r2SCAN+rVV10 predicts that HgZn2Te2S (space group Cmc21) has a B$_0$ of 55 GPa. an optimally tuned hybrid with spin-orbit coupling predicts that TlSe-type thallium indium selenide has a calculated electronic band gap of 1.07 eV. When it is measured, the band gap is 1.12 eV (thermal gap from electrical transport). r2SCAN+rVV10 gives InTe (indium(II) telluride) (space group No. 139) a formation energy of -0.38 eV/atom. Measurements on InTe (I4/mcm) find a formation enthalpy of -17.2 kcal/mol (298 K). py-sc-fermi, on r2SCAN's energies with HSE06's band edges predicts that wurtzite zinc monoxide has a Fermi energy E$_F$ above the valence band maximum at 300 K of 0.61 eV, a base-10 logarithm of the hole carrier concentration per cubic centimeter at 300 K of 9.8 and a log₁₀(N$_A$/cm⁻³) for all dissolved acceptor atoms of 19.0. G0W0@r2SCAN gives KLaTe$_2$ (space group No. 166) (atoms: as cut) a calculated G₀W₀ gap of 2.67 eV. r2SCAN+rVV10 gives In5AsP4 (space group I-4) a theoretical density of 4.94 g/cc, a decomposition energy ΔE$_d$ (compound minus competing phases) of 1 meV/atom and an atomization energy per atom of 3.40 eV/atom. DFT-r2SCAN gives an interstitial oxygen atom (O$_\text{i}$) in Zr$_3$NiAs$_2$ (space group No. 62) an E$_{bind}$ (single O interstitial) of 4.73 eV, a volume change on inserting one O atom of 5.9 Å^3 and a change in total magnetic moment of the cell on adding one O atom of 0.00 μ_B. r2SCAN+rVV10 gives Ti$_3$Mo$_2$Si$_3$ (space group No. 193) an elongation of the crystal's equilibrium form of 1, a flatness of the equilibrium crystal habit of 1.1, a percentage of total facet area from the dominant form in the equilibrium morphology of 32 %, an average surface energy γ$_{avg}$ of the Wulff particle of 2.649 J m⁻², an energy of formation for a particle 5 nanometres in size of -0.383 eV/atom and a sphericity of the equilibrium crystal shape of 0.97. r2SCAN+rVV10 predicts that Ho$_2$TeSe$_2$ (space group No. 71) has a modulus of rigidity of 26 GPa and an elastic modulus of 66 GPa. DFT-HSE06 predicts that rock-salt PbTe (space group Fm-3m) has a volume per atom of 34.7 Å3/atom. In the lab, it shows a volume of 33.73 Å³/atom (diffraction). DFT-r2SCAN gives the (121) surface of o-LuFeO$_3$ (remark: on (121), next to Fe, Lu and O) a r2SCAN energy of H$_2$ fragments coadsorbed on neighboring sites of -0.73 eV. r2SCAN+rVV10 predicts that a neutral selenium vacancy (Vac$_\text{Se}$) in Rb$_2$AgVSe$_4$ (space group No. 70) has a M$_{tot}$(with vacancy) − M$_{tot}$(pristine) of 0.00 μ_B.